Computed values

Ni2Pd3Ba (P6/mmm) by PET-OMat-S (machine-learned potential) → mean atomic volume 18.1 Å^3/atom
NiKO6I (P312), +2.4% uniaxial strain along [0001] by PET-OMat-S (machine-learned potential) → mean atomic volume 15.2 Å^3/atom
AgGa2PSe2 (I-4m2), +0.5% biaxial strain in the (001) plane by GGA-PBEsol → mean atomic volume 22.9 Å^3/atom
Cd2CaS3 (C2/m) by GGA-PBEsol → mean atomic volume 20.6 Å^3/atom
Sn8Si7C (R3m), at 2 GPa by MACE-MPA-0 (machine-learned potential) → mean atomic volume 25.2 Å^3/atom
Mn2Mo3Pt2Ni3 (P4/mmm), +2% biaxial strain in the (110) plane by MACE-MPA-0 (machine-learned potential) → mean atomic volume 14.1 Å^3/atom
thortveitite (Sc2Si2O7) by PET-MAD-S 1.6 (machine-learned potential) → mean atomic volume 11.5 Å^3/atom [measured: volume 11.47 Å³/atom (diffraction)]
SnSi3C2Ge2 (P-4m2) by GGA-PBEsol → mean atomic volume 16.1 Å^3/atom
anatase-type ZrO2 (I41/amd) by rigid-ion Morse (force field) → mean atomic volume 14.2 Å^3/atom [measured: ZrO2 (P21/c): volume 11.73 Å³/atom (298 K, diffraction)]
CoCsS2 (Immm) by PET-OMat-S (machine-learned potential) (remark: doubtful: it relaxed to a cell whose proportions differ from the given one's by over 8%) → mean atomic volume 28.8 Å^3/atom
VIr7 (P-6m2) by r2SCAN+rVV10 → mean atomic volume 13.9 Å^3/atom
TiReS4 (P-3m1), at 2 GPa by rev-vdW-DF2 → mean atomic volume 17.6 Å^3/atom